DFT results

[MS2] ScIn3N4 [P3m1]: cell volume per atom = 15.4 Å^3/atom
[SevenNet-0 (machine-learned potential)] InN (indium mononitride): cell volume per atom = 16.1 Å^3/atom [measured: volume 15.39 Å³/atom (diffraction)]
[r2SCAN] bcc elemental rubidium, ε_biax = +2.4% in the (111) plane: cell volume per atom = 98.0 Å^3/atom [measured: unstrained Rb (Im-3m): volume 88.56 Å³/atom (90 K, diffraction)]
[LDA] tetragonal SnSi₅ [I4̄m2]: cell volume per atom = 21.5 Å^3/atom
[LDA] Heusler SnAg₂Li: cell volume per atom = 16.9 Å^3/atom [measured: volume 17.90 Å³/atom (293 K, diffraction)]
[PET-OMat-S+D3(BJ) (machine-learned potential)] c-boron monophosphide: cell volume per atom = 11.4 Å^3/atom [measured: volume 11.77 Å³/atom (diffraction)]
[PBE+D3(BJ)] zinc-blende ZnSe [F-43m], at 1 GPa: cell volume per atom = 22.5 Å^3/atom [measured: ZnSe (F-43m) at ambient pressure: volume 22.76 Å³/atom (diffraction)]
[EAM (force field)] TaAl3 [P4/mmm] (remark: doubtful: it relaxed to a cell whose proportions differ from the given one's by over 8%): cell volume per atom = 17.2 Å^3/atom [measured: TaAl3 (I4/mmm): volume 15.75 Å³/atom (293 K, diffraction)]
[PET-OMAD-S (machine-learned potential)] MgAl2GeN4 [I-4]: cell volume per atom = 11.1 Å^3/atom
[SevenNet-l3i5 (machine-learned potential)] cubic AlLiSi [F4̄3m], under 10 GPa pressure: cell volume per atom = 15.3 Å^3/atom [measured: AlLiSi (F-43m) at ambient pressure: volume 17.38 Å³/atom (diffraction)]
[PBEsol] wurtzite zinc monosulfide [P6₃mc], ε_biax = -3% in the (112̄0) plane: cell volume per atom = 18.6 Å^3/atom [measured: unstrained ZnS (P63mc): volume 19.81 Å³/atom (diffraction)]
[PBE+rVV10L] orthorhombic BN (boron nitride) [Fmm2]: cell volume per atom = 9.4 Å^3/atom [measured: BN (F-43m): volume 5.91 Å³/atom (diffraction)]
[PBEsol] shandite Sn₂Ni₃S₂, +2.4% [0001] uniaxial strain: cell volume per atom = 15.9 Å^3/atom [measured: unstrained Sn2Ni3S2 (R-3m): volume 16.19 Å³/atom (diffraction)]
[r2SCAN+SOC] L12 SnPt₃ [Pm3̄m], ε_biax = -1% in the (001) plane: cell volume per atom = 16.2 Å^3/atom [measured: unstrained SnPt3 (Pm-3m): volume 16.00 Å³/atom (diffraction)]
[SevenNet-l3i5 (machine-learned potential)] trigonal TaHfCN [P3m1]: cell volume per atom = 11.6 Å^3/atom
[PBE] NaCl-type rubidium bromide: cell volume per atom = 43.3 Å^3/atom [measured: volume 40.65 Å³/atom (diffraction)]
[PBE] B1 sodium hydride, under 3 GPa pressure: cell volume per atom = 12.7 Å^3/atom [measured: NaH (Fm-3m) at ambient pressure: volume 14.53 Å³/atom (diffraction)]
[PBE+D3] B1 calcium monoselenide: cell volume per atom = 25.9 Å^3/atom
[PBEsol] InBN2 [P-4m2], -0.5% biaxial strain in the (001) plane: cell volume per atom = 9.8 Å^3/atom
[PBE] Ta2TiC3 [I4/mmm]: cell volume per atom = 10.9 Å^3/atom
[PBEsol] hexagonal TaC (tantalum(IV) carbide) [P6̄2m]: cell volume per atom = 11.9 Å^3/atom [measured: TaC (Fm-3m): volume 11.04 Å³/atom (diffraction)]
[PET-MAD-S 1.6 (machine-learned potential)] tetragonal PdS (palladium monosulfide) [P4₂/mmc]: cell volume per atom = 18.8 Å^3/atom [measured: PdS (P42/m): volume 17.07 Å³/atom (diffraction)]
[r2SCAN] cubic K (elemental potassium) [Im3̄m], ε_biax = -1.6% in the (110) plane: cell volume per atom = 75.1 Å^3/atom [measured: unstrained K (Im-3m): volume 72.23 Å³/atom (78 K, diffraction)]
[PBE] WSiC2 [P3m1]: cell volume per atom = 11.9 Å^3/atom